- Hf₃Nb₄N₈ (#194): r2SCAN bulk modulus 277 GPa
- LaAsO₄ (#88), (112) facet: r2SCAN E_surf 0.9 J m-2
- NaSr₃SiS₃ (#217): HSE06 calculated bandgap 2.2 eV
- Lu2O2Te (Pnma): HSE06 calculated smallest direct band-gap energy Eg,dir 3.20 eV, calculated band gap including spin-orbit coupling 2.63 eV
- MgBeHfS4 (Pnma): HSE06 calculated bandgap 2.5 eV
- LuBi₃O₆ (#148), (10-10) facet: r2SCAN (remark: a learned potential puts a cut that couldn't be used 0.12 J/m² lower) semi-local DFT electron affinity (EA) 2.13 eV, semilocal IP 5.03 eV
- Ti₄Mn₃Fe₃Ni₂ (#187): r2SCAN E_f -0.2 eV per atom
- In₆S₇ (#11), (103) facet: r2SCAN E_surf 0.4 J m-2
- YCF (#12): r2SCAN magnetization M 0.0 μB/atom
- Ba₆In₂O₉ (#87): r2SCAN E_f -2.5 eV per atom
- Cu3PSe4 (Pmn21): r2SCAN average volume per atom 20 Å^3/atom; vs experiment: volume 20.39 Å³/atom (diffraction)
- Ta₂ReAl₃ (#194): r2SCAN E_f -0.4 eV per atom